Computed values

[BLYP] calcium hexafluoroplumbate(IV) (CaPbF6) (Fm-3m, no. 225), 8 GPa: frequency of the lowest Γ-point optical mode (negative values denote imaginary frequencies) = -105.7 cm^-1, mean electronic dielectric constant ε∞ = 2.111, directionally averaged long-wavelength refractive index = 1.453, Δn (ne − no) = 0.000
[r2SCAN] Ge2Pb2STe3 (R3m, no. 160) (remark: without LO-TO splitting): highest-frequency Γ mode without LO–TO splitting = 204 cm^-1
[r2SCAN] orthorhombic gadolinium scandium oxide, uniaxial strain ∥ [001]: -2%: cell volume per atom = 12.4 Å³/atom; vs measured: unstrained GdScO3 (Pnma): volume 12.47 Å³/atom (diffraction)
[AM05] LiTiIrSn (F-43m), on the lattice of LiHfIrSn: frequency of the lowest Γ-point optical mode (negative values denote imaginary frequencies) = 145.2 cm^-1, mean electronic dielectric constant ε∞ = 20.55, directionally averaged long-wavelength refractive index = 4.533, Δn (ne − no) = 0.000
[PBEsol] VWN (Imma): cell volume per atom = 11.1 Å³/atom
[AM05] rocksalt gallium mononitride, (110) plane strained biaxially by +4.5%: cell volume per atom = 10.1 Å³/atom; vs measured: unstrained GaN (P63mc): volume 11.52 Å³/atom (diffraction)
[PBEsol] ordered Sc0.5Al0.5N (P4/mmm, no. 123), (001) plane strained biaxially by +1.2%: frequency of the lowest Γ-point optical mode (negative values denote imaginary frequencies) = 139.8 cm^-1
[r2SCAN] Br3ClSb4Se4 (P3m1, no. 156) (remark: doubtful: it includes the strain energy of another functional's geometry): alloy formation enthalpy from the P3m1 parent compounds SbSeCl and SbSeBr = 0.446 meV/atom